formula  space group  case  theory  remark  enthalpy of formation [eV/atom]  lab value
Al3NPAs  P3m1  -  PBEsol  -  -0.5  -
cobalt diiodide  P-3m1  -  rev-vdW-DF2  -  -0.3  formation enthalpy -88.7 kJ/mol (298 K)
rhombohedral indium sesquioxide  -  -  r2SCAN+D4  doubtful: it includes the strain energy of another functional's geometry  -1.9  formation enthalpy -925.92 kJ/mol (α, 298 K)
Bi2Te3  R-3m  -  r2SCAN+rVV10  doubtful: it includes the strain energy of another functional's geometry  -0.3  formation enthalpy -0.163 eV/atom (hexagonal, 298 K)
Y2ScSb3  Immm  -  PBE  -  -1.1  -
WTiNb2O8  Pm  -  PBE  doubtful: it includes the strain energy of another functional's geometry  -2.4  -
Li2AuAlAs2  R3m  -  r2SCAN+D3(BJ)  doubtful: it includes the strain energy of another functional's geometry  -0.5  -
W2MoSi3Ge3  C2  -  LDA  -  -0.2  -
Cs2Ge2I3Br3  Cm  -  PET-OMat-S+D3(BJ) (machine-learned potential)  -  -1.3  -
InGaSc2O6  Cm  -  PBE  doubtful: it includes the strain energy of another functional's geometry  -2.5  -
Sb2SSeTe  R3m  free-standing 2D crystal, 1 layer thick  PBE+D3(BJ)  -  -0.2  -
hafnium zirconate  Pc  -  PBE  -  -3.5  -
tetragonal CsAuCl3 perovskite  -  -  MACE-MPA-0 (machine-learned potential)  -  -1.2  -
RuB2-type osmium diboride  -  -  PET-OMAD-S (machine-learned potential)  -  -0.2  -
InAl2N3  Cm  -  PBE+D3  -  -1.0  -
PtNiSi2  P4mm  -  r2SCAN  -  -0.5  -
L10 AuCu  P4/mmm  -  PET-MAD-S 1.6 (machine-learned potential)  -  0.0  formation enthalpy -18 kJ/mol (at 320 K, by liquid tin solution calorimetry)
Ca2BrCl3  Pm  -  MS2  doubtful: it includes the strain energy of another functional's geometry  -2.5  -
La6YLuO12  R-3  -  revPBE  doubtful: it includes the strain energy of another functional's geometry  -3.3  -
HfTiGe2  Amm2  -  PBEsol  -  -0.5  -
ScInAlGaO6  R3  -  LDA  doubtful: it includes the strain energy of another functional's geometry  -2.8  -
Sn2Pb6Se5Te3  Pm  -  PBE  doubtful: it includes the strain energy of another functional's geometry  -0.5  -
AlInGa2Cu2O8  Pm  -  MACE-MPA-0 (machine-learned potential)  -  -1.7  -
L10 TiGa  -  -  PBEsol  -  -0.5  -